DFT results

Formula  Space group  Case  Functional  Remark  Result  experimental value
NbTaLiNaO<sub>6</sub>  R3  neutral Nb-site vacancy, 40-atom cell  HSE03  -  theoretical widest gap in the density of states around E<sub>F</sub> 1.679 eV; theoretical E<sub>LUMO</sub> − E<sub>HOMO</sub> 0.719 eV; cell spin magnetic moment 5 μB; highest spin magnetic moment among all atomic sites 0.666 μB  -
Bi2S3  R-3m  sheet, 3 layers  r2SCAN+D3(BJ)  -  avg. NN distance r<sub>NN</sub> 2.773 Å; thickness between the outermost atoms 25.30 Å; avg. interlayer spacing 9.355 Å  -
Si<sub>3</sub>Ge<sub>2</sub>Sn  P3m1  -  PET-OMat-S (machine-learned potential)  -  Hill-averaged shear modulus G<sub>H</sub> 42.62 GPa; VRH Young's modulus 104.4 GPa; C<sub>11</sub> 124.2 GPa; C<sub>12</sub> 34.47 GPa; C<sub>13</sub> 28.39 GPa; C<sub>33</sub> 138.6 GPa  -
Ti  Fm-3m  (110) surface, 5.7 Å film  PBEsol  -  surface energy 2.1 J/m^2  Ti (phase not stated): mean surface energy 1.69 J/m² (solid-vapor, at the melting point)
Zn<sub>2</sub>CdO<sub>3</sub>(010) surface  Imm2  20.0 Å film  PBEsol  -  surface energy 1.0 J/m^2  -
Si<sub>3</sub>C<sub>2</sub>  R3m  C-site B (site 4 of 4), 25% B  rSCAN  -  D(E) averaged from about 0.4 eV below to about 0.4 eV above E<sub>F</sub> 0.203 states/eV per atom  -
Al2B3As2P3  Cm  -  PET-MAD-S 1.6+D3(BJ) (machine-learned potential)  -  aggregate compressional wave velocity V<sub>P</sub> 7.755 km s⁻¹; S-wave velocity of the polycrystalline material 4.751 km s⁻¹; elastic Debye temperature θ<sub>D</sub> 628.4 K  -
AgMg  P4/mmm  Ag-site Au, under +1.5% of biaxial strain in the (001) plane, 1 in 16  optB88-vdW  doubtful: it includes the strain energy of another functional's geometry  substitutional energy -0.8 eV  -
NbTaLi<sub>2</sub>O<sub>6</sub>  R3  Ta-site Zr, 1 in 4  PBE  doubtful  cell spin magnetic moment 0.999 μB; highest spin magnetic moment among all atomic sites 0.059 μB  -
CdZnSn2O6  R3  neutral Zn-on-Cd antisite, 40-atom cell, from the pure elements  PBE  -  E<sub>form</sub> -0.3 eV  -
vacancy-ordered double perovskite cesium tellurium iodide(111) surface  -  20.1 Å film  HSE06@PBE  -  ionization potential (IP) 6.0 eV  -
In  P63/mmc  (0001) surface, 5.5 Å film  PBE  -  surface energy 0.3 J/m^2  In (I4/mmm): mean surface energy 0.63 J/m² (generally measured just below melting point)
CaCo2As2  I4/mmm  -  PBE  -  cell length a 4.023 Å; unit-cell edge length c 10.28 Å; D<sub>calc</sub> 6.146 g/cm3; avg. NN distance r<sub>NN</sub> 2.500 Å; minimum nearest-neighbour distance 2.334 Å  c = 10.273 Å (ThCr2Si2-type collapsed tetragonal, x-ray diffraction)
Zn<sub>3</sub>Sc(0001) surface  P6<sub>3</sub>/mmc  6.6 Å film  PET-MAD-S 1.6 (machine-learned potential)  -  surface energy 1.3 J/m^2  -
RbCsI<sub>2</sub>(11-20) surface  R-3m  8.1 Å film  HSE06@PBE  -  theoretical smallest valence-to-conduction band gap at the same k-point 4.086 eV  -
zinc-blende HfC  F-43m  (110) surface, 7.1 Å film  revTPSS  -  theoretical smallest valence-to-conduction band gap at the same k-point 0.477 eV  -
zinc-blende cadmium selenide(110) surface  -  13.2 Å film  PBE  -  ionization potential (IP) 5.7 eV  CdSe (phase not stated): ionisation energy 6.62 eV (single crystal, (110) face, 1x1 surface)
LiAsSe<sub>2</sub>(110) surface  C2/m  16.3 Å film  PBEsol  -  surface energy 0.2 J/m^2  -
In<sub>2</sub>BrI  C2/m  -  PBEsol  -  E<sub>form</sub> -0.7 eV/atom  -
V<sub>3</sub>Nb<sub>2</sub>TaN<sub>6</sub>  P-6m2  -  revPBE  doubtful: it includes the strain energy of another functional's geometry  E<sub>form</sub> -1.2 eV/atom  -
TaSTe  I-4m2  neutral Ta vacancy, 24-atom cell  RPBE  doubtful  D(E) averaged from about 0.4 eV below to about 0.4 eV above E<sub>F</sub> 0.449 states/eV per atom  -
RuTiBa<sub>2</sub>O<sub>6</sub>  P4/mmm  -  MACE-MPA-0 (machine-learned potential)  -  C<sub>44</sub> 89.82 GPa; maximum phonon frequency at Γ (simulation cell) 560.5 cm^-1; Poisson's ratio (Hill) 0.290; aggregate compressional wave velocity V<sub>P</sub> 6.435 km s⁻¹; S-wave velocity of the polycrystalline material 3.501 km s⁻¹; elastic Debye temperature θ<sub>D</sub> 490.8 K  -
MAX-phase AlTi<sub>2</sub>N  -  N-site B, 1 in 8  PET-OMAD-S (machine-learned potential)  -  substitutional energy 3.5 eV  -
Bi<sub>2</sub>Sb<sub>2</sub>SeTe<sub>5</sub>  Pm  -  PBE+D3(BJ)  -  E<sub>form</sub> -0.2 eV/atom  -